First-principles data

## MgWO$_{4}$·H$_{2}$O (space group Pnma)
DFT-r2SCAN results
depth of the self-trapped electron's level: 2.60 eV
electron self-trapping energy: 1.10 eV
depth of the level of an electron self-trapped on W: 2.60 eV

## Bi$_{7}$La$_{7}$CaTeO$_{32}$ (space group P2)
DFT-r2SCAN results
energy above competing phases: 40 meV/atom

## Co$_{2}$CeSi$_{2}$ (space group I4/mmm)
DFT-r2SCAN results
volume: 15.3 Å³/atom
experiment: volume 15.34 Å³/atom (diffraction)

## Mg$_{2}$AsCl (space group I$\bar{4}$2d)
HSE06+D3 results
calculated band gap: 2.21 eV

## NbBiO$_{4}$ (space group C2/c)
DFT-r2SCAN results
net magnetic moment: 0.00 μB/atom

## Nb$_{6}$SbTe (space group Pm$\bar{3}$), H interstitial (H$_{\mathrm{i}}$)
DFT-r2SCAN results
change of the cell's net moment with one H atom added: 0.00 μB

## K$_{2}$SbAsF$_{10}$ (space group P1)
DFT-HSE06 results
calculated least direct gap: 5.08 eV
calculated band gap with spin-orbit coupling: 5.00 eV

## Rh$_{2}$FeMg (110) surface (space group Fm$\bar{3}$m)
DFT-r2SCAN results
work function: 4.36 eV

## Zn$_{2}$CdF$_{6}$ (301) surface (space group Pnma)
DFT-r2SCAN results
ionization energy: 8.06 eV

## IrMgB (20$\bar{2}$1) surface (space group P6$_{2}$22)
DFT-r2SCAN results
surface energy: 1.71 J/m2

## chalcopyrite ZnSiN$_{2}$, B on the Si site (B$_{\mathrm{Si}}$)
r²SCAN, against HSE06's band edges results
defect's donor level, below the conduction-band bottom: 3.77 eV
height of B's acceptor level above the valence-band top: 1.10 eV
defect's deepest level, from the nearer band edge: 1.10 eV

## TaZr$_{2}$Mg$_{2}$NaN$_{6}$ (130) surface (space group Fddd)
DFT-r2SCAN results
ionization energy: 4.11 eV